Simulation summary

Task: estimate the HSE06@PBE result for HfS2 (hafnium disulfide) (Fd-3m).
Answer: computed band gap 1.57 eV
In the lab, HfS2 (C6) shows a band gap of 1.96 eV (indirect).

Q: What does EAM (force field) give for AgCuAl2 (R3m) (+2% biaxial strain in the (11-20) plane)?
A: The volume is 16.0 Å³ per atom.

Task: estimate the hybrid DFT (HSE06) result for ordered In0.5Ga0.5N (Pna21).
Answer: computed band gap 1.75 eV
Measurements on In0.5Ga0.5N (alloy, wurtzite, P63mc) find a band gap of 1.75 eV (film, 295 K, optical absorption).

Task: estimate the DFT-PBEsol result for Be (beryllium) (P42/mnm).
Answer: density 1.881 g/cm³, mean distance to the nearest neighbour 2.146 Å, lattice constant a 3.743 Å, lattice constant c 2.272 Å and shortest distance from Be to another atom 2.146 Å
In experiments on Be (70-layer polytype, P63/mmc), the density is 1.85 g/cm³ (polycrystal, grade I-70H).

Task: estimate the DFT-PBEsol result for Mg2ZrSnO6 (Fm-3m).
Answer: computed band gap 0.91 eV

Task: estimate the PBE+D3(BJ) result for Hf3Ta2Se8Te2 (P3m1) (at a pressure of 1 GPa).
Answer: computed band gap 0.00 eV

Q: What does DFT-PBEsol give for LiMnRhO4 (Imma) (-1% uniaxial strain parallel to [100]) (remark: doubtful: the gap is so narrow that the bands may be inverted)?
A: The mean electron mass is 1.13 electron masses.

Task: estimate the GW (G0W0@PBE) result for BN (boron nitride) (P-6m2) (+1% equibiaxial strain in (0001)).
Answer: computed smallest direct gap 5.790 eV
Experiment gives BN (hexagonal (h-BN), P63/mmc) a smallest direct gap of 6.45 eV (film, doped, 300 K, photocurrent excitation spectroscopy).

Task: estimate the DFT (r2SCAN) result for NbTi3Si2Ge2 (Pmm2) (+1.6% equibiaxial strain in (001)).
Answer: longest distance from Si to its first shell of neighbours 2.985 Å and strain normal to the (001) plane -1.230 %

Q: What does HSE06@PBE give for ordered Ga0.5Al0.5As (P3m1)?
A: The computed smallest direct gap is 1.461 eV.

Task: estimate the LAK result for ZrSiCSn (Pmm2) (remark: doubtful: it includes the strain energy of another functional's geometry).
Answer: energy of formation 0.42 eV per atom

Q: What does SevenNet-0 (machine-learned potential) give for TiTaO4 (I-4m2) (+3% [100] uniaxial strain, lateral dimensions fixed)?
A: The energy relative to the unstrained cell is 9.362 meV/atom and the uniaxial stress, positive in tension is 7.880 GPa.